Computed values

According to HSE, Sb substituting for Bi (next to 6 Te) in GeBi4STe6 [P-3m1] (1 in 12) has a computed widest DOS gap near the Fermi level EF of 0.750 eV and a computed occupied-unoccupied gap of 0.750 eV. According to GGA-PBEsol, an iron-for-germanium substitution in Ni2Ge [No. 194] (1 in 12) has an electronic density of states near the Fermi level (within about 0.4 eV) of 0.612 states/eV per atom, a spin polarisation in the vicinity of the Fermi level of -9.24 %, a cell spin magnetic moment of 4.312 μ_B and a largest atomic spin magnetic moment of 2.969 μ_B. At the rMS-RPBEl level, Al3Ni2V [No. 123] shows an electronic density of states near the Fermi level (within about 0.2 eV) of 0.443 states/eV per atom. At the GGA-PBEsol level, Ca4GeTe5 [No. 79] (remark: doubtful: two programs disagree under PBEsol) shows a refractive index n (λ = 589 nm) of 3.236. At the HSE06+D3 level, a lead-for-sulfur substitution in GaS [No. 166] (1 in 14) shows a computed widest DOS gap near the Fermi level EF of 0.825 eV and a computed occupied-unoccupied gap of 0.825 eV. When GaS (3-layer polytype, R-3m) is measured, the band gap is 2.55 eV (film, room-temperature photoluminescence). At the HSE level, FeHgO [C2/m] (remark: doubtful: it includes the strain energy of another functional's geometry) shows a formation energy of -0.59 eV atom⁻¹. According to r²SCAN, a neutral Al vacancy (8-fold site) in Ti2CoCuAl4 [R-3m] (32-atom cell, from the pure elements) has an energy of formation of -1.09 eV. At the rigid-ion Morse (force field) level, ZrMgO3 [No. 62] shows a mean atomic volume of 11.6 Å³ per atom. According to GGA-PBEsol, a neutral magnesium vacancy in Al4ZnMgO8 [No. 160] (56-atom cell) has a computed widest DOS gap near the Fermi level EF of 3.164 eV and a computed occupied-unoccupied gap of 0.000 eV. According to r²SCAN, Rb3CsTe2Cl8Br4 [No. 115] has a mean atomic volume of 32.9 Å³ per atom. According to r²SCAN, the (11-20) surface of HgSbAs [P3m1] (21.8 Å film) has an electronic density of states near the Fermi level (within about 0.2 eV) of 0.183 states/eV per atom. According to GGA-PBEsol, a titanium-for-manganese substitution in ZnNi2Mn [No. 123] (1 in 8) has a lattice parameter a of 3.771 angstrom, a lattice parameter c of 3.284 angstrom, an avg. dopant–NN distance (12 neighbors) of 2.566 angstrom and a ΔV_atom/V_atom of 0.644 %. According to r²SCAN, a phosphorus-for-oxygen substitution (site 1 of 3) in TaGaBaO5 [No. 15] (1 in 20) has a cell spin magnetic moment of 1 μ_B and a largest atomic spin magnetic moment of 0.526 μ_B. At the GGA-PBEsol level, a neutral aluminum vacancy (next to 6 Al and 6 Zr) in AlTa2Zr2C3 [No. 156] (48-atom cell, from the pure elements) shows an energy of formation of 3.08 eV. According to GGA-PBEsol, a bismuth-for-tin substitution (site 2 of 2) in SnSi3 [No. 115] (1 in 6) has a substitutional energy of 0.96 eV. At the PET-OMat-S (machine-learned potential) level, TiRu6Si5 [Cmmm] shows a formation energy of -0.69 eV atom⁻¹.